Simulation summary

Crystal, Symmetry, Case, Theory, Remark, Result, observed
CaTl2Bi, Fm-3m, "wavelength: 300, thickness: 10", "PBEsol, for the best-conducting or the mean polarisation", above a zero of ε1 at 0.93 eV that is too damped to count, lowest plasmon excitation energy (polarization-averaged or polarized along the best-conducting direction) 10.55 eV, -
Al2HgSe4, No. 227, -, HSE06 hybrid DFT, -, volume 22.9 A^3/atom, Al2HgSe4 (I-4): volume = 24.99 Å³/atom (diffraction)
CdHg2Cl2F4, No. 164, -, r2SCAN+D4, -, formation energy -1.55 eV/atom, -
HgCs2F4, No. 139, -, r2SCAN meta-GGA, -, ρ 5.73 g/cm^3; E_hull (compound itself excluded from the hull) -10 meV atom⁻¹, -
AlNaSiO4, No. 33, -, r2SCAN+rVV10, -, volume 12.9 A^3/atom, "AlNaSiO4 (P32): volume = 13.44 Å³/atom (300 K, diffraction)"
TaAlO4, No. 65, -, r2SCAN meta-GGA, -, formation energy -3.15 eV/atom, -
Cu4KAs2, No. 166, -, r2SCAN+rVV10, -, frequency of the highest optical mode at q = 0 neglecting LO–TO splitting 231 cm-1; wavenumber of the softest optical phonon 59 cm-1; frequency of K vibrating in phase with its periodic images 115 cm-1, -
BaHSBr, No. 8, -, r2SCAN+rVV10, -, volume 29.4 A^3/atom, -